{"compound": "S2 Se2 Sn1 Ti1", "space_group": "No. 10", "method": "PBE+D3(BJ)", "DOS at E_F [states/eV per atom]": 0.258}
{"compound": "C1 Ge1 Si1", "space_group": "No. 44", "method": "PET-OMat-S (machine-learned potential)", "E_f [eV per atom]": 0.39}
{"compound": "YAuGe", "space_group": "P63mc", "method": "PBEsol", "E_f [eV per atom]": -0.92}
{"compound": "Cd1 Pb1 S1 Te1", "space_group": "No. 160", "system": "(11-20) slab, 8.5 Å thin film", "method": "PET-MAD-S 1.6 (machine-learned potential)", "surface energy [J m⁻²]": 0.22}
{"compound": "F4 Ge1 Sn1", "space_group": "No. 20", "method": "PBE", "remark": "doubtful", "static dielectric constant ε_0": 20.3}
{"compound": "Mo1 S2 Se2 W1", "space_group": "No. 6", "system": "Sb_Mo (site 2 of 2), 1-in-4 replacement", "method": "LDA", "remark": "doubtful: the moment doesn't fit the electron count, so bands are partly filled on this k-mesh", "total magnetization of the cell [Bohr magnetons]": 0.768, "largest local spin magnetic moment μ_spin [Bohr magnetons]": 0.174}
{"compound": "MoGe2 (molybdenum digermanide)", "space_group": "No. 62", "system": "(010) slab, 5.2 Å thin film", "method": "PBEsol", "DOS within ~0.2 eV of E_F [states/eV per atom]": 0.518}
{"compound": "Al2 C4 Mo3 Ti3", "space_group": "No. 156", "system": "Mn_Mo (site 1 of 3), 11.1% Mn-doped", "method": "PBE", "lattice parameter along the a axis [Å]": 3.049, "unit-cell edge length c [Å]": 18.59, "mean distance between the dopant and its 3 nearest neighbours [Å]": 2.043, "relative change in mean atomic volume [%]": -0.502}
{"compound": "Ca2 La1 Sr1", "space_group": "No. 123", "method": "PBEsol", "calculated band gap E_g [eV]": 0.00}
{"compound": "tetragonal diiron arsenide", "space_group": "No. 129", "system": "(100) slab, 5.5 Å thin film", "expt.": "bulk Fe2As (P4/nmm): band gap = 0 eV (metallic, no gap)", "method": "PBE", "calculated band gap E_g [eV]": 0.00}
{"compound": "alpha-quartz GeO2", "space_group": "P3121", "expt.": "band gap = 6.6 eV (hexagonal, quartz type)", "method": "HSE06@PBE", "calculated band gap E_g [eV]": 5.27}
{"compound": "Mo1 S4 Se2 W2", "system": "2D form", "method": "PBEsol", "lattice parameter along the a axis [Å]": 3.186, "b [Å]": 16.54, "thickness between the outermost atoms [Å]": 3.299}
{"compound": "SnF2", "space_group": "Fm-3m", "system": "(111) surface, 13.4 Å film", "method": "PBEsol", "remark": "doubtful", "mean nearest-neighbour distance [Å]": 2.294, "height difference between the highest and lowest nuclei in the film [Å]": 10.74, "shortest interatomic distance d_min [Å]": 2.225}
{"compound": "Ge3 Hf4 Ni4 Si1", "space_group": "No. 215", "method": "r2SCAN", "remark": "doubtful: it includes the strain energy of another functional's geometry", "mixing enthalpy with respect to F-43m HfNiSi and F-43m HfNiGe [meV atom⁻¹]": -0.231}
{"compound": "Al1 Cs1 S2", "space_group": "No. 15", "method": "LDA", "m_h* (harmonic average over directions) [m_e]": 1.698, "maximum phonon frequency at Γ (simulation cell) [cm⁻¹]": 526.4}
{"compound": "SnGe2S3Se3", "space_group": "P31m", "system": "sheet, 3 layers", "method": "LDA", "remark": "doubtful: the smearing may have much effect on the result", "E_vac − E_VBM [eV]": 5.76}